Simulation summary

Q: What does B3LYP give for tetragonal MgAl2Se2S2 (P-4) (2/2 SL)?
A: The calculated band gap E_g is 4.5 eV.

Task: estimate the LAK result for tetragonal CaYPd4Si2P2 (P4mm) (1/1 SL) (remark: doubtful: it includes the strain energy of another functional's geometry).
Answer: E_f -0.8 eV atom⁻¹

Task: estimate the r²SCAN+D4 result for monoclinic Cs2AuCuTeSe (C2/m) (2/2 SL).
Answer: E_f -0.8 eV atom⁻¹

Experimentally, PNBr2 (Pnma) has a volume of 26.63 Å³/atom (diffraction).
Task: estimate the r²SCAN+D3(BJ) result for orthorhombic PNBr2 (Cmc2_1).
Answer: average volume per atom 27 Å³ per atom

Task: estimate the r2SCAN result for tetragonal BaSrCd2Sb4 (P4mm) (3/3 SL).
Answer: average volume per atom 31 Å³ per atom

Q: What does PBEsol give for orthorhombic Pt2Rh2CuAl3 (Pmmm) (3/3 SL)?
A: The average volume per atom is 14 Å³ per atom.

Task: estimate the r2SCAN result for RhSn2 (Cmce).
Answer: average DOS within approximately ±0.4 eV of the Fermi level 0.348 states/eV per atom

Q: What does PBEsol give for tetragonal SrCdBiH (P4/nmm) (remark: doubtful)?
A: The index of refraction at 589 nm is 4.611.

Task: estimate the HSE06 result for orthorhombic FeRuN4 (P2_12_12) (2/2 SL).
Answer: average volume per atom 8 Å³ per atom

Q: What does r2SCAN give for rhombohedral CdSc2O (R-3m)?
A: The E_f is -1.7 eV atom⁻¹.

Q: What does HSE06 give for Hf2GaC (R3m)?
A: The average DOS within approximately ±0.4 eV of the Fermi level is 0.237 states/eV per atom.

Q: What does PBEsol give for triclinic AgFeCl3I (P1)?
A: The effective mass of electrons is 1.69 m₀.

Task: estimate the PET-MAD-S 1.6 (machine-learned potential) result for tetragonal Ta4WRu3 (P4/mmm).
Answer: bulk modulus K 200 GPa

Q: What does LDA give for trigonal ZrTiMo2Mg2C2 (P3m1) (2/2 SL) (remark: doubtful: it includes the strain energy of another functional's geometry)?
A: The E_f is -0.3 eV atom⁻¹.

Task: estimate the SOGGA result for orthorhombic HfZrRh2Pd2Ag2 (Pmmm) (2/2 SL).
Answer: calculated band gap E_g 0.0 eV

Task: estimate the SevenNet-0 (machine-learned potential) result for YBiO3 (P3m1) (1 + 1 superlattice).
Answer: Hill shear modulus 33.60 GPa, Young's modulus E in the Hill approximation 91.39 GPa, largest normal-mode wavenumber at the simulation cell's Brillouin-zone center 470.7 cm⁻¹, ν_VRH 0.360, longitudinal wave velocity of the polycrystalline aggregate 4.457 km/s and v_t (polycrystal) 2.085 km/s

Q: What does PBEsol give for ReB (I41/amd)?
A: The average volume per atom is 10 Å³ per atom.

Task: estimate the r²SCAN-L result for monoclinic TlRbLi2TeSe (Pm) (2/2 SL) (remark: doubtful: it includes the strain energy of another functional's geometry).
Answer: E_f -1.0 eV atom⁻¹

Q: What does r2SCAN give for orthorhombic NbMoW6 (Pmmn) (2/2 SL)?
A: The average DOS within approximately ±0.4 eV of the Fermi level is 0.420 states/eV per atom.

Task: estimate the HSE06 result for rhombohedral BiAlO3 (R3c).
Answer: calculated band gap E_g 4.2 eV

Q: What does r²SCAN+rVV10 give for cubic BaPbO3 (Pm-3m)?
A: The E_f is -2.0 eV atom⁻¹.

Task: estimate the HSE06 result for half-Heusler TmPtSb.
Answer: average volume per atom 23 Å³ per atom

Task: estimate the MS-B86bl result for Hf2V2FeRuNi2 (Pmm2) (1 + 1 superlattice).
Answer: average DOS within approximately ±0.4 eV of the Fermi level 0.960 states/eV per atom

Q: What does r2SCAN give for tetragonal AgAuIn4 (P4/mbm) (2/2 SL)?
A: The average volume per atom is 22 Å³ per atom.

Task: estimate the PET-OMAD-S (machine-learned potential) result for orthorhombic In4AlBP2Bi4 (C222) (1/1 SL).
Answer: E_f 0.2 eV atom⁻¹

Q: What does PET-OMat-S (machine-learned potential) give for tetragonal LaWN2 (P4/mmm)?
A: The average volume per atom is 14 Å³ per atom.

As measured, CaO (Fm-3m) has a bulk modulus of 112 GPa (piston displacement).
Task: estimate the MACE-MPA-0+D3(BJ) (machine-learned potential) result for CaO.
Answer: bulk modulus K 113 GPa

Q: What does HSE12s give for trigonal Au3PdIn (P3m1)?
A: The average DOS within approximately ±0.4 eV of the Fermi level is 0.270 states/eV per atom.

Task: estimate the PBEsol result for orthorhombic GdYRu2Pd2 (Pmma) (2/2 SL).
Answer: E_f -0.5 eV atom⁻¹

Q: What does PET-MAD-S 1.6 (machine-learned potential) give for Ru2SiGe (Fm-3m) (1 + 1 superlattice)?
A: The E_f is -0.4 eV atom⁻¹.

Q: What does PET-OMat-S (machine-learned potential) give for trigonal HfZr3Ti3In (P3m1) (2/2 SL)?
A: The Hill shear modulus is 32.33 GPa, the Young's modulus E in the Hill approximation is 86.78 GPa, the ν_VRH is 0.342, the longitudinal wave velocity of the polycrystalline aggregate is 4.360 km/s, the v_t (polycrystal) is 2.136 km/s and the elastic-constant Debye temperature T_D is 259.6 K.

Task: estimate the r2SCAN result for ScGaNb2O8 (P2) (1 + 1 superlattice).
Answer: average volume per atom 11 Å³ per atom